Calculations on CaRuB (P4/nmm) with r2SCAN (remark: doubtful) yield an elastic stiffness constant C11 of 145.2 GPa, an elastic stiffness constant C12 of 41.77 GPa and a ν (Hill average) of 0.218.
With PBEsol, we obtain for the Mg3Tb(110) surface (Fm-3m) (slab thickness = 5.1 Å) a vacuum work function of 3.42 eV.
With BLYP, we obtain for In4BiP3 (Imma) (remark: doubtful: it includes the strain energy of another functional's geometry) an E_form of -0.09 eV atom⁻¹.
With PET-MAD-S 1.6 (machine-learned potential), we obtain for LiO3 (Imm2) a V/N of 9.4 Å^3/atom. Experimentally, it has a volume of 9.78 Å³/atom (diffraction).
With optB88-vdW, we obtain for V(W)⁰ (site 3 of 4) in ordered WS0.25Te1.75 (Pm) (24-atom supercell) a calculated gap between the highest occupied and lowest unoccupied levels of 0.000 eV.
With r2SCAN, we obtain for CoPd2Ni5 (R3m) a density of states N(E) averaged over approximately E_F ± 0.4 eV of 1.127 states/eV per atom, a DOS spin polarization near E_F of -72.42 % and a largest on-site spin moment of 2.057 μB.
Calculations on Zn(Mg) in MgMnSn (P4/nmm) (site fraction 1/8) with PBEsol yield a density of states N(E) averaged over approximately E_F ± 0.4 eV of 0.609 states/eV per atom, a DOS spin polarization near E_F of -22.40 %, a total spin moment per cell of 17.86 μB and a largest on-site spin moment of 2.447 μB.
Calculations on the RbCuCl3(100) surface (I4/mcm) (slab thickness = 3.5 Å) with PBEsol+DMFT yield a long-time d-shell moment in the paramagnet (maximum over sites) of 0.051 μB, a max. d-shell μ_inst of 0.485 μB and a quasiparticle mass enhancement 1/Z of 1.030.
With PET-OMat-S (machine-learned potential), we obtain for TiMnAl2 (P4/mmm) an E_form of -0.35 eV atom⁻¹.
With r2SCAN, we obtain for the Y5GeTe4(001) surface (I4/m) (slab thickness = 12.0 Å) a vacuum work function of 2.98 eV.
Calculations on WIrCo2 (Cmcm) with mBEEF yield a density of states N(E) averaged over approximately E_F ± 0.2 eV of 0.439 states/eV per atom, a DOS spin polarization near E_F of 14.55 % and a largest on-site spin moment of 1.075 μB.
Calculations on Al(Si) (5-fold site) in CaZrFe4Si4 (P4/mmm) (site fraction 1/16) with HSE06 yield a density of states N(E) averaged over approximately E_F ± 0.4 eV of 0.268 states/eV per atom, a DOS spin polarization near E_F of -18.08 % and a largest on-site spin moment of 1.671 μB.
Calculations on Si(Sb) (next to 1 Al, 1 Ga and 2 In) in InGaAlSb3 (Cm) (site fraction 1/18) with r2SCAN yield an a of 14.66 Å, a b-axis lattice constant of 4.408 Å, a unit-cell parameter c of 6.279 Å, a mean distance between the dopant and its 4 nearest neighbours of 2.515 Å and a relative change in volume per atom of -1.462 %.
Calculations on Sc3Se2S (Immm) with r2SCAN+SOC yield a V/N of 19.5 Å^3/atom.
Calculations on V(Zn)⁰ (next to 2 Se and 2 Te) in ordered Hg0.5Zn0.5Se0.5Te0.5 (P1) (32-atom supercell) with r2SCAN yield an average outward relaxation of the first-neighbor shell around the defect of -0.144 Å and a max. displacement of host atoms of 0.214 Å.
With HISS, we obtain for Sc4TiIn5 (P4/mmm) a net spin moment of 0.35 Bohr magnetons per atom.
With HSE06, we obtain for the Sc2Ga3AlN6(100) surface (C2/m) (slab thickness = 4.5 Å) a surface energy σ of 2.48 J m⁻².
With HSE06, we obtain for Ga(Si) (9-fold site) in BaRh6Si4 (P-6m2) (site fraction 1/12) a density of states N(E) averaged over approximately E_F ± 0.4 eV of 0.263 states/eV per atom.
With HSE06, we obtain for Sb(Te) (next to 2 Cd and 2 Zn) in ordered Cd0.5Zn0.5Se0.25Te0.75 (P-4m2) (site fraction 1/12) a substitution energy E_sub of 1.86 eV.
Calculations on Ta(Sc) in ScHfIr2 (P4/mmm) (site fraction 1/8) with PET-OMat-S (machine-learned potential) yield a substitution energy E_sub of 1.55 eV.
Calculations on In(Sn) (site 2 of 2) in TiSn4S10 (P-3m1) (site fraction 1/16) with r2SCAN+D3(BJ) yield an a of 3.617 Å, a unit-cell parameter c of 29.50 Å, a mean distance between the dopant and its 6 nearest neighbours of 2.601 Å and a relative change in volume per atom of -0.006 %.
Calculations on the (10-10) surface of Ta2RuAl3 (P63/mmc) (8.8 Å film) with r2SCAN yield a density of states N(E) averaged over approximately E_F ± 0.2 eV of 0.595 states/eV per atom.
With r2SCAN, we obtain for the (101) surface of Fe3B2 (P4/mbm) (5.0 Å film) (remark: doubtful) a surface energy σ of 2.99 J m⁻².
Calculations on Tl2HgSe2 (Pbam) with PET-MAD-S 1.6 (machine-learned potential) yield a V/N of 31.4 Å^3/atom.
Calculations on Ni(Cu) in CuSbF6 (P-31c) (site fraction 1/6) with PBEsol yield a substitution energy E_sub of 0.16 eV.
With r2SCAN, we obtain for Sc3Ni2Cu3 (P-62m) an a of 6.472 Å, a unit-cell parameter c of 3.431 Å, a density of 5.910 g/cm^3, a mean distance to the closest neighbouring atom of 2.584 Å and an average distance d_avg from Ni to the 9 nearest atoms of 2.600 Å.
With r2SCAN+rVV10, we obtain for Mo(Cr) (site 1 of 2) in HfNb2Cr2N5 (R3m) (site fraction 1/8) a largest on-site spin moment of 2.407 μB.
With HSE06, we obtain for the (110) surface of AuCu4 (I4/mmm) (3.8 Å film) a density of states N(E) averaged over approximately E_F ± 0.2 eV of 0.272 states/eV per atom.
Calculations on MgAg4Al2 (R-3m) with PET-OMat-S (machine-learned potential) yield a G_Hill of 27.99 GPa, a Young's modulus (Voigt–Reuss–Hill average) of 74.36 GPa, an elastic stiffness constant C11 of 127.4 GPa, an elastic stiffness constant C12 of 56.62 GPa, an elastic stiffness constant C13 of 43.79 GPa and an elastic stiffness constant C33 of 111.1 GPa.
With LDA, we obtain for Fe(Co) in Heusler Co2MnGa (site fraction 1/16) (remark: doubtful: it includes the strain energy of another functional's geometry) a substitution energy E_sub of 0.79 eV.
With PBEsol, we obtain for Hf(Sr) in Sr2CaInN (P4/mmm) (site fraction 1/12) a density of states N(E) averaged over approximately E_F ± 0.4 eV of 0.721 states/eV per atom.
Calculations on Ba2MgSn2 (C2/m) with PBEsol yield an average distance d_avg from Mg to the 10 nearest atoms of 3.446 Å.